Simulation summary

Task: estimate the r2SCAN result for Na₂ZnSn₄Ge(010) (Cc, No. 9).
Answer: workfunction 3.74 eV

Q: What does PBEsol give for Ti₂VC₃(10-10) (P6₃/mmc, No. 194)?
A: The workfunction is 3.93 eV.

Q: What does r2SCAN give for YZnAl(11-28) (P6₃/mmc, No. 194)?
A: The workfunction is 3.63 eV.

Task: estimate the r2SCAN result for the (210) surface of Zr3Si2 (P4/mbm).
Answer: workfunction 3.73 eV

Q: What does r2SCAN give for the (113) surface of ZnPtO2 (P-4m2)?
A: The workfunction is 5.08 eV.

Q: What does r2SCAN give for Heusler Co₂FeSn(110) (Fm-3m, No. 225)?
A: The workfunction is 4.62 eV.

Q: What does r2SCAN+rVV10 give for 1T-TiTe₂(0001) (P-3m1, No. 164)?
A: The workfunction is 5.03 eV.
In experiments on TiTe2 (1T-CdI2 type, P-3m1), the work function is 5.5 eV ((001) face, very-low-energy electron diffraction).

Q: What does r2SCAN give for CoNi₂Si₆(100) (Immm, No. 71) (spin-unpolarized)?
A: The workfunction is 4.92 eV.

Q: What does r2SCAN give for Sc₆O₅N(102) (Pmmm, No. 47)?
A: The workfunction is 2.45 eV.

Q: What does r2SCAN give for Sc₂Rh₆B(111) (Fm-3m, No. 225)?
A: The workfunction is 4.59 eV.

Q: What does r2SCAN+D4 give for Hf₄AsN₄Br₂(0001) (R-3m, No. 166)?
A: The workfunction is 5.63 eV.

Task: estimate the r2SCAN result for AgWO₃(221) (Pm-3m, No. 221).
Answer: workfunction 4.44 eV